Calculated properties

At the PET-OMAD-S (machine-learned potential) level, the rutile-type WO₂ (100) surface (5.0 Å thin film) shows a specific surface energy of 1.80 J m⁻².

At the PBE+rVV10L level, the rock-salt TlBr (001) surface (16.9 Å thin film) shows a valence band maximum below the vacuum level of 5.43 eV.

According to SevenNet-0 (machine-learned potential), a neutral C interstitial in NiSi (space group Pmmn) (32-atom cell, Ni-rich) (remark: doubtful: it relaxed to a cell whose proportions differ from the given one's by over 8%) has a formation energy E_f of 1.65 eV.

According to PW91, a neutral O vacancy (next to 2 Al) in tetragonal Pb₂AlNbO₆ (space group #123) (supercell of 30 atoms) (remark: doubtful) has a M_tot per cell of 0.339 μ_B and a largest single-site spin moment (m_max) of 0.037 μ_B.

According to DFT (PBEsol), a 2D slab of ordered Sb₂Se₀.₅S₂.₅ has a heat of formation of -0.24 eV atom⁻¹.

According to DFT (PBEsol), the monoclinic TeSe (100) surface (space group #5) (11.1 Å thin film) has a specific surface energy of 0.47 J m⁻².

According to DFT (PBEsol), a neutral O vacancy (site 1 of 3) in orthorhombic Ta₂O₅ (space group #65) (supercell of 28 atoms) has a mean radial displacement of the defect's first coordination shell (positive outward) of -0.019 Å and a greatest distance moved by any host atom of 0.143 Å.

According to DFT (LDA), a neutral C vacancy in 3C-SiC (supercell of 54 atoms) has a M_tot per cell of 0.004 μ_B and a largest single-site spin moment (m_max) of 0.000 μ_B.

At the r2SCAN+D3(BJ) level, a 2D slab of tetragonal ZnI₂ (space group #137) (3-layer slab) shows a valence band maximum below the vacuum level of 6.26 eV.

According to DFT (PBE), orthorhombic SrSnS₃ (space group #62) (remark: doubtful: it includes the strain energy of another functional's geometry) has a heat of formation of -1.08 eV atom⁻¹.

At the DFT (PBE) level, monoclinic YSc₄N₅ (space group #12) (remark: doubtful: it includes the strain energy of another functional's geometry) shows a heat of formation of -1.91 eV atom⁻¹.

At the DFT (r2SCAN) level, the rhombohedral LaY (112̄0) surface (space group #160) (5.5 Å thin film) shows a specific surface energy of 0.96 J m⁻².

According to DFT (PBEsol), the orthorhombic HfPdSi (010) surface (space group #62) (7.7 Å thin film) has a specific surface energy of 2.54 J m⁻².

At the PET-OMat-S (machine-learned potential) level, the orthorhombic FePt₂Ni (110) surface (space group #47) (8.6 Å thin film) shows a specific surface energy of 1.72 J m⁻².

At the DFT (PBEsol) level, rhombohedral TiSn₃S₄TeSe₃ (space group #160) shows a density of states within about 0.4 eV of the Fermi energy of 0.331 states/eV per atom and a TiSn₃S₄Te₄–TiSn₃S₄Se₄ mixing energy (R3m endmembers as reference) of -2.072 meV per atom.

According to EAM (force field), the monoclinic NiCu (100) surface (space group #12) (6.2 Å thin film) has a specific surface energy of 1.87 J m⁻².

According to DFT (PBEsol), triclinic Ga₂ScInO₆ (space group #1) has a cell volume per atom of 12.0 Å³ per atom.

At the DFT (PBEsol) level, monoclinic ordered MgAl₀.₅In₀.₅ (space group #10) shows a cell volume per atom of 21.1 Å³ per atom.

At the DFT (r2SCAN) level, the hexagonal ScHf₅ (101̄0) surface (space group #189) (4.8 Å thin film) shows a density of states within about 0.2 eV of the Fermi energy of 1.230 states/eV per atom.

According to MACE-MPA-0 (machine-learned potential), a 2D slab of ordered In₀.₇₅Ga₀.₂₅Se has a heat of formation of -0.54 eV atom⁻¹.

According to r2SCAN+D4, the trigonal ordered Cd₀.₅Hg₀.₅Se (112̄0) surface (space group #156) (6.6 Å thin film) (remark: doubtful: it includes the strain energy of another functional's geometry) has a specific surface energy of 0.33 J m⁻².

At the hybrid DFT (HSE06) level, Al incorporated on the Sn sublattice in vacancy-ordered double perovskite Cs₂SnCl₆ (on 1 of 4 sublattice sites) shows a calculated largest eigenvalue gap in the neighborhood of the Fermi level of 3.327 eV, a calculated highest occupied to lowest unoccupied eigenvalue gap of 0.475 eV, a M_tot per cell of 1 μ_B and a largest single-site spin moment (m_max) of 0.129 μ_B. Experimentally, undoped Cs2SnCl6 (cubic vacancy-ordered perovskite, Fm-3m) has an optical gap of 4.4 eV (powder, optical absorption).

At the PBEsol+D3 level, the (11-20) surface of MgZnNF (space group P-6m2) (5.3 Å film) shows a calculated band gap Eg of 1.37 eV.

According to RPBE, the (001) facet of reidite (ZrSiO₄) (5.3 Å thin film) has a valence band maximum below the vacuum level of 7.22 eV.